DFT results

We ran LDA on PbSnSe2 (space group P21/m, No. 11) and found that its theoretical band gap is 0.43 eV.
When Pt7Ni5 (space group Pmm2) is calculated with HSE06, the density of states within about 0.4 eV of the Fermi level is 0.355 states/eV per atom, the spin polarisation near the Fermi level is -10.72 % and the largest spin moment on one atom is 1.326 μB.
When ordered Cd0.6Zn0.4Se (space group Imm2, No. 44) is calculated with PBEsol, the lattice constant a is 4.158 Å, the lattice constant b is 21.00 Å, the lattice constant c is 5.893 Å, the density is 5.569 g/cm³ and the mean distance to the nearest neighbour is 2.514 Å.
When Rh4Zn3Sb (space group I4/mmm, No. 139) is calculated with PET-MAD-S 1.6 (machine-learned potential), the lowest optical phonon at the zone centre (negative if imaginary) is 110.3 cm⁻¹.
When K2SBr3Cl3 (space group Fmm2, No. 42) is calculated with HSE06, the theoretical band gap is 2.43 eV.
We ran PBEsol+D3(BJ) on NaCdI3 (space group R-3, No. 148) and found that its theoretical band gap is 2.26 eV.
When Na2Ba2UO2S4 (space group P-1, No. 2) (+1.2% uniaxial strain along [001]) is calculated with PET-MAD-S 1.6 (machine-learned potential), the volume is 23.5 Å³/atom. Measurements on unstrained Na2Ba2UO2S4 (P-1) find a volume of 22.92 Å³/atom (100 K, diffraction).
When Zn3HgS3Se (space group Amm2, No. 38) is calculated with Stillinger-Weber (force field) (remark: without LO-TO splitting), the top optical phonon is 445 cm-1.